formula	space group	system	method	volume [Å³/atom]	experimental value
β-Ge3N4	-	-	r2SCAN meta-GGA	12.3	-
1T-NbTe2	P-3m1	at 2 GPa	r2SCAN+D3(BJ)	25.6	NbTe2 (C2/m) at ambient pressure: volume 26.20 Å³/atom (diffraction)